DFT results

When T2-MgAl2C2 is calculated with DFT-r2SCAN, the mass density is 2.98 g/cm3, the energy relative to competing phases is -35 meV per atom and the atomisation energy per atom is 5.01 eV/atom.
We ran r2SCAN+rVV10 on GaSn2Bi (11-26) (R3m, No. 160) and found that its specific surface energy is 0.64 J/m^2.
We ran r2SCANh on Rh2TeO6 (Pnnm, No. 58) and found that its average volume per atom is 10.7 Å³/atom.
When Ba2BiSbO6 (10-11) (R-3, No. 148) is calculated with DFT-r2SCAN, the specific surface energy is 0.77 J/m^2.
We ran r2SCAN+rVV10 on HfTa2Te6 (C2/m, No. 12) (remark: the magnetic order is undecided) and found that its magnetization M is 0.07 μB/atom.
We ran r2SCAN+rVV10 on Al2SiSe (I-42d, No. 122) and found that its maximum directional lattice thermal conductivity at 300 K from the Boltzmann transport equation with r2SCAN is 19.33 W/m-K.
We ran DFT-r2SCAN on Fe2Ni9Sb (P-3m1, No. 164) and found that its modulus of elasticity in shear is 90 GPa and its tensile modulus is 234 GPa.
When kutnohorite CaMn(CO3)2 is calculated with r2SCAN+U, the magnetization M is 0.00 μB/atom.
When Y3InO6 (R-3, No. 148) is calculated with DFT-r2SCAN, the modulus of elasticity in shear is 62 GPa and the tensile modulus is 163 GPa.
When Al2SiTe (I-42d, No. 122) (gap: HSE06, wavelength: 1550, thickness: 500) is calculated with HSE06 (with r2SCAN's spin-orbit coupling added), the theoretical Eg^SOC is 1.47 eV and the theoretical direct–fundamental bandgap difference ΔEg with spin-orbit coupling (SOC) is 0.00 eV.
We ran HSEsol on pyrite-type cadmium peroxide and found that its theoretical smallest valence-to-conduction band separation at the same k-point is 3.08 eV, its theoretical Eg^SOC is 3.04 eV, its mass density is 6.60 g/cm3 and its energy relative to competing phases is 163 meV per atom.
We ran r2SCAN with the coupling to phonons on In2Ga (I4/mcm, No. 140) and found that its linear specific heat coefficient γel (r2SCAN, incl. any SOC correction) is 6.80 mJ/(mol K²).
We ran DFT-r2SCAN on L12 ZrIr3 (Pm-3m, No. 221) and found that its mass density is 17.90 g/cm3, its energy relative to competing phases is -131 meV per atom and its electronic DOS g(EF) is 0.63 per eV per atom.
When LaPt2B2C (I4/mmm) is calculated with anisotropic Eliashberg theory in r2SCAN, the Tc (anisotropic Eliashberg, r2SCAN) is 12.1 K. Experimentally, LaPt2B2C (I4/mmm) has a superconducting temperature of 10.5 K.
When Ti2AlSi3 (Amm2, No. 38) is calculated with DFT-r2SCAN, the electrical resistivity at 300 K is 20.8 μΩ·cm.
When V3MoO6 (R3, No. 146) (start: HSE06) is calculated with spin-polarised G0W0@HSE06, the energy of the lowest unoccupied d state relative to the CBM (G0W0 on HSE06) is 0.00 eV.
When Y11Ni4Al9 (Cmmm, No. 65) is calculated with DFT-r2SCAN, the K0 is 74 GPa.
We ran DFT-r2SCAN on Hf2CAs (P63/mmc, No. 194) and found that its formation energy is -1.10 eV/atom.
We ran Boltzmann equation in PBEsol on BaSnS3 (Pnma, No. 62) (temperature: 300) and found that its directionally averaged lattice thermal conductivity κl at 300 K from the phonon BTE with PBEsol force constants is 2.43 W/m-K, its lowest directional κL at 300 K from the PBEsol phonon Boltzmann transport equation is 1.86 W/m-K, its ratio of κph in the most conductive direction to that in the least conductive (300 K, Boltzmann equation, PBEsol) is 1.87, its mean relative phonon linewidth at 300 K (BTE, PBEsol) is 2.30 % and its relative contribution of phonon coherences to the lattice thermal conductivity at 300 K (BTE, PBEsol) is 7.00 %.
When Ni3InGe2 (30-31) (P6/mmm, No. 191) (nonmagnetic calculation) is calculated with DFT-r2SCAN, the work function φ is 4.67 eV.
When the (100) surface of Fe2Ni8Ge (C2/m) is calculated with DFT-r2SCAN, the work function φ is 4.66 eV.
We ran DFT-r2SCAN on Mg2IrCu3 (R-3m, No. 166) and found that its mass density is 8.26 g/cm3, its energy relative to competing phases is -18 meV per atom, its atomisation energy per atom is 3.92 eV/atom and its electronic DOS g(EF) is 0.42 per eV per atom.
We ran DFT-r2SCAN on Ca3SiO (Pnma, No. 62) and found that its r2SCAN phonon thermal conductivity in the a direction at 300 K from Boltzmann transport theory is 3.45 W/m-K, its κph(300 K) parallel to b from the Peierls–Boltzmann equation at the r²SCAN level is 3.40 W/m-K, its lattice thermal conductivity κL in the c direction at 300 K from the phonon BTE with the r2SCAN functional is 3.65 W/m-K, its phonon MFP at 50% of cumulative κL at 300 K from the Boltzmann transport equation with r2SCAN is 5.0 nm, its isotopically pure average lattice thermal conductivity at 300 K (r2SCAN, BTE) is 3.56 W/m-K and its four-phonon contribution to the total scattering rate of heat-carrying phonons at 300 K (BTE, r2SCAN) is 14.9 %.
We ran DFT-r2SCAN on Ta2Ga (332) (I4/mcm, No. 140) and found that its specific surface energy is 2.59 J/m^2.